DFT results

Within r²SCAN+rVV10, tetragonal CaPoI in P4/nmm is found to have a volume of 34.0 A^3/atom. AgPb2Br5 in C2/c was studied in HSE06+D3, where its volume equals 28.3 A^3/atom. Measurements on AgPb2Br5 (C2/c) find a volume of 29.22 Å³/atom (diffraction). Within DFT-r2SCAN, orthorhombic ZnBeSi2O6 in C222 is found to have a volume of 10.4 A^3/atom. Within DFT-PBEsol, trigonal Sc2SCl2 in P-3m1 is found to have a volume of 21.2 A^3/atom. monoclinic Tl2Se3Cl2 in C2 was studied in r²SCAN+rVV10, where its volume equals 29.6 A^3/atom. tetragonal LiPdH2 in I41/amd was studied in DFT-r2SCAN, where its volume equals 8.2 A^3/atom. tI-Na2ZnSn5 was studied in DFT-r2SCAN, where its volume equals 28.4 A^3/atom. Within DFT-r2SCAN, monoclinic silver(II,III) oxide in P21/c is found to have a volume of 13.1 A^3/atom. When it is measured, the volume is 12.84 Å³/atom (diffraction). rhombohedral Li2Cd2Zn in R-3m was studied in DFT-PBEsol, where its volume equals 16.7 A^3/atom. Within r²SCAN+rVV10, orthorhombic potassium trifluoroberyllate in Cmc21 is found to have a volume of 14.0 A^3/atom. Within DFT-r2SCAN, HfNbH3 in R3m is found to have a volume of 9.6 A^3/atom. hexagonal PrRh2IrB2 in P6222 was studied in r²SCAN+rVV10, where its volume equals 13.5 A^3/atom.